First-principles data

We ran PBEsol on MgGeN2 (magnesium germanium nitride) (R-3m) and found that its crystal density is 5.487 g/cm^3, its mean nearest-neighbor separation is 2.079 Å, its length of lattice vector a is 2.964 Å, its unit-cell parameter c is 14.91 Å and its mean bond length between the Ge site and its 6 nearest neighbours is 2.040 Å. Experimentally, MgGeN2 (Pna21) has a density of 4.41 g/cm³ (X-ray density, X-ray powder diffraction). When ZrTiPd2Si4 (Pm) (+2% biaxial strain in the (100) plane, other dimensions held) is calculated with vdW-DF-C09, the N(E) within ~0.2 eV of EF is 0.313 states/eV per atom. We ran revTPSS on Li2CrO2 (P-3m1) and found that its net spin moment is 0.4 μ_B/atom. When Sr2Co2SnO7 (P-421m) is calculated with PBE+U, the E_form is -2.2 eV atom⁻¹. When Mg10TlIn (C2) is calculated with PBEsol, the average volume per atom is 23 Å3/atom. When W2MoO9 (Cmmm) ((001) biaxial strain, ε = -4.5%) is calculated with PBEsol, the distance from W to its farthest first-shell neighbor is 1.911 Å and the (001) out-of-plane strain is 0.514 %. When GaAlAsSb (P3m1) is calculated with r²SCAN, the average volume per atom is 26 Å3/atom. When LiPSe2 (Cm) is calculated with PBE, the lowest ω_opt(Γ) (< 0 if imaginary) is 59.87 cm⁻¹. When ZrTiO4 (zirconium titanate) (Pmn21) ((001) biaxial strain, ε = +1%) is calculated with PET-MAD-S 1.6 (machine-learned potential), the average volume per atom is 19 Å3/atom. When GeSi3 (P3m1) (P = 0.5 GPa) is calculated with PBEsol (remark: without LO-TO splitting), the highest phonon wavenumber at q = 0 (without LO–TO splitting) is 493 cm⁻¹. Measurements on Si0.75Ge0.25 (diamond-type random alloy, Fd-3m) find a highest zone-centre phonon of 502 cm⁻¹ (film, 300 K, Raman scattering). We ran PBE on a 2D form of GeSb2SeTe3 (ε = +2% along the shortest lattice translation, zero transverse strain) and found that its mean nearest-neighbor separation is 2.932 Å, its out-of-plane distance between the outermost atoms is 10.96 Å, its shortest bond length from Se to its first coordination sphere is 2.670 Å and its distance from Se to its farthest first-shell neighbor is 2.714 Å. When a sheet of MoSSe is calculated with PBEsol (remark: doubtful), the ionization potential is 5.4 eV. When ScInN2 (P4/mmm) (+1% uniaxial strain along [110], other dimensions held) is calculated with r²SCAN0, the calculated minimum direct energy gap is 2.887 eV. We ran r²SCAN on zinc-blende cadmium telluride (F-43m) (remark: without LO-TO splitting) and found that its highest phonon wavenumber at q = 0 (without LO–TO splitting) is 137 cm⁻¹. Measurements on it find a highest zone-centre phonon of 141 cm⁻¹ (Raman scattering). When NiTi (P21/m) (-1.5% biaxial strain in the (010) plane) is calculated with PBE, the average volume per atom is 14 Å3/atom. Experiment gives unstrained NiTi (P21/m) a volume of 13.70 Å³/atom (diffraction). When Al2NP (P-6m2) is calculated with PBEsol, the calculated bandgap energy is 0.4 eV. When GeO (germanium monoxide) (Cmc21) (P = 2 GPa) is calculated with rev-vdW-DF2, the hole conductivity effective mass (directional harmonic mean) is 1.192 m0. When In3Ga2AlN6 (P3m1) (-1.5% axial strain in the [11-20] direction) is calculated with PBEsol, the length of lattice vector a is 3.343 Å, the unit-cell parameter c is 16.47 Å, the crystal density is 6.261 g/cm^3, the mean nearest-neighbor separation is 2.000 Å, the shortest bond length from Ga to its first coordination sphere is 1.923 Å and the distance from Ga to its farthest first-shell neighbor is 2.022 Å. When Pt3Se4Te2 (C2/m) (P = 1 GPa) is calculated with PET-MAD-S 1.6 (machine-learned potential), the average volume per atom is 23 Å3/atom. We ran PBEsol on a sheet of AlNbAs2Br2 (+1.6% biaxial strain in its plane) and found that its strain-induced change in total energy is 2.226 meV/atom and its average in-plane stress σ2D (+ tensile, − compressive) is 0.672 N/m. We ran RPBE on LiSi (Fd-3m) and found that its calculated bandgap energy is 0.0 eV. We ran PBE0@PBE on Bi3SbSeTe5 (Cm) and found that its calculated bandgap energy is 0.9 eV. When Sn2PtS3Se3 (Cm) ((001) biaxial strain, ε = +1.6%) is calculated with rVV10, the calculated minimum direct energy gap is 0.645 eV. When Pb2CdF6 (I4/mmm) is calculated with PBEsol, the calculated minimum direct energy gap is 3.948 eV.